Computed values

## Zn3Mg3S5Se [#156], Ga on the Zn site (GaZn) (site 1 of 3), 1 of 12 replaced
PBEsol results
remark: doubtful: the moment doesn't fit the electron count, so bands are partly filled on this k-mesh
computed widest DOS gap near the Fermi level E_F: 1.171 eV
computed highest occupied to lowest unoccupied eigenvalue gap: 0.000 eV

## Ga2InAs2Sb [#8], neutral antisite In on the Sb sublattice (InSb), (001) biaxial strain ε = -1% (indexed on the ordered crystal's axes), 30 atoms per cell
r²SCAN+rVV10 results
computed widest DOS gap near the Fermi level E_F: 0.230 eV
computed highest occupied to lowest unoccupied eigenvalue gap: 0.230 eV

## Zn4SSeTe2 [#156]
HSE06@PBE results
computed widest DOS gap near the Fermi level E_F: 1.147 eV
computed highest occupied to lowest unoccupied eigenvalue gap: 1.147 eV

## TiO2 (titanium(IV) oxide) [#227], neutral missing O atom (VO), 24-atom supercell
r²SCANh results
computed widest DOS gap near the Fermi level E_F: 2.912 eV
computed highest occupied to lowest unoccupied eigenvalue gap: 1.648 eV
lab value: undoped TiO2 (phase not stated): band gap 3.0 eV (bulk)

## Ga3In3Se2Te4 [#8], Br on the Te site (BrTe) (site 2 of 4), 1 of 12 replaced
r²SCAN+rVV10 results
computed widest DOS gap near the Fermi level E_F: 0.826 eV
computed highest occupied to lowest unoccupied eigenvalue gap: 0.000 eV

## SrBaF2ClI [#6]
HSE06+D3(BJ)-ATM results
computed widest DOS gap near the Fermi level E_F: 5.470 eV
computed highest occupied to lowest unoccupied eigenvalue gap: 5.470 eV

## Li2Sr2Mg2O5 [P-3m1]
WC results
computed widest DOS gap near the Fermi level E_F: 3.151 eV
computed highest occupied to lowest unoccupied eigenvalue gap: 3.151 eV

## Ba2ZrSnO6 [P4/mmm]
SCAN results
computed widest DOS gap near the Fermi level E_F: 3.410 eV
computed highest occupied to lowest unoccupied eigenvalue gap: 3.410 eV
lab value: BaZr0.5Sn0.5O3 (alloy, Pm-3m): band gap 4.2 eV (UV-vis diffuse reflectance at room temperature)

## ZnMg3O4 [#65], -1% in-plane biaxial strain, (001)-oriented (pseudocubic {110})
B3LYP results
computed widest DOS gap near the Fermi level E_F: 5.780 eV
computed highest occupied to lowest unoccupied eigenvalue gap: 5.780 eV

## GeSiO4 [C2221], Bi substituting for Ge, 1 in 4
WC results
computed widest DOS gap near the Fermi level E_F: 3.193 eV
computed highest occupied to lowest unoccupied eigenvalue gap: 0.411 eV

## SnGe3Si2N8 [#6], C on the N site (CN) (site 7 of 8), 1 of 16 replaced
HSE06@PBE results
remark: doubtful
computed widest DOS gap near the Fermi level E_F: 1.886 eV

## InSc4N5 [#12], neutral missing Sc atom (VSc) (site 2 of 2), 30-atom supercell
PBEsol results
computed widest DOS gap near the Fermi level E_F: 1.048 eV
computed highest occupied to lowest unoccupied eigenvalue gap: 0.000 eV